## ordered Zr0.2Ti0.8N (space group Immm), at 3 GPa
DFT (PBEsol) results
lattice constant a: 3.012 Å
lattice parameter b: 4.280 Å
unit-cell edge length c: 15.11 Å
calculated density: 6.012 g/cc
nearest-neighbor distance averaged over all atoms: 2.102 Å
minimum distance from Ti to its nearest neighbors: 2.088 Å

## Ga2AlP3 (space group C222), -1.5% biaxial strain in the (010) plane
DFT (PBE) results
lattice constant a: 5.425 Å
lattice parameter b: 16.74 Å
unit-cell edge length c: 5.419 Å
calculated density: 3.501 g/cc
nearest-neighbor distance averaged over all atoms: 2.368 Å
minimum distance from Al to its nearest neighbors: 2.366 Å

## Cl6NiTi (space group R3)
rev-vdW-DF2 results
lattice constant a: 5.980 Å
unit-cell edge length c: 17.10 Å
calculated density: 3.004 g/cc
nearest-neighbor distance averaged over all atoms: 2.354 Å
minimum distance from Ti to its nearest neighbors: 2.351 Å
d_max from Ti to its first coordination shell: 2.352 Å

## CsCl-type ruthenium monosilicide (space group Pm-3m)
DFT (PBEsol) results
lattice constant a: 2.910 Å
calculated density: 8.701 g/cc
nearest-neighbor distance averaged over all atoms: 2.520 Å
minimum distance from Si to its nearest neighbors: 2.520 Å
d_max from Si to its first coordination shell: 2.520 Å
expt.: a = 2.9 Å (α, CsCl type), density = 8.5 g/cm³ (β, B2)

## N3Sc2Y (space group P-3m1), -2.4% biaxial strain in the (0001) plane
DFT (PBE) results
lattice constant a: 3.211 Å
unit-cell edge length c: 8.140 Å
calculated density: 5.045 g/cc
nearest-neighbor distance averaged over all atoms: 2.282 Å
minimum distance from N to its nearest neighbors: 2.264 Å
d_max from N to its first coordination shell: 2.364 Å

## ordered ZrGe0.5Si0.5O4 (space group Pmmm)
DFT (PBEsol) results
lattice constant a: 3.025 Å
lattice parameter b: 6.511 Å
unit-cell edge length c: 6.640 Å
calculated density: 5.221 g/cc
nearest-neighbor distance averaged over all atoms: 1.923 Å

## CoCsF6Mn (space group Imma)
PBE+U results
lattice constant a: 7.320 Å
lattice parameter b: 7.771 Å
unit-cell edge length c: 10.46 Å

## CuNbO3 (space group R-3c)
DFT-LDA results
lattice constant a: 5.104 Å
unit-cell edge length c: 14.18 Å
calculated density: 6.368 g/cc
nearest-neighbor distance averaged over all atoms: 1.938 Å
minimum distance from O to its nearest neighbors: 1.925 Å
d_max from O to its first coordination shell: 1.990 Å

## Au3K3Sb2 (space group R-3m)
DFT (PBE) results
lattice constant a: 6.380 Å
unit-cell edge length c: 21.73 Å
calculated density: 6.187 g/cc
nearest-neighbor distance averaged over all atoms: 3.069 Å
minimum distance from Au to its nearest neighbors: 2.696 Å
d_max from Au to its first coordination shell: 2.696 Å
expt.: a = 6.198, c = 21.52 Å (diffraction)

## AlAsBN (space group P-6m2)
PBE+D3(BJ) results
lattice constant a: 3.257 Å
unit-cell edge length c: 6.616 Å
calculated density: 3.463 g/cc
nearest-neighbor distance averaged over all atoms: 1.880 Å
minimum distance from Al to its nearest neighbors: 1.880 Å
d_max from Al to its first coordination shell: 1.880 Å

## MoReP2Cl2 (space group Cm), -3% biaxial strain in the (100) plane
PBE+D3(BJ) results
lattice constant a: 12.75 Å
lattice parameter b: 3.056 Å
unit-cell edge length c: 5.239 Å
calculated density: 6.840 g/cc
nearest-neighbor distance averaged over all atoms: 2.394 Å
minimum distance from Mo to its nearest neighbors: 2.397 Å

## GeSc2Se2Te2 (space group I-4m2), +1.6% biaxial strain in the (001) plane
DFT (PBEsol) results
lattice constant a: 5.678 Å
unit-cell edge length c: 11.38 Å
calculated density: 5.213 g/cc
nearest-neighbor distance averaged over all atoms: 2.773 Å
minimum distance from Ge to its nearest neighbors: 2.842 Å
d_max from Ge to its first coordination shell: 2.881 Å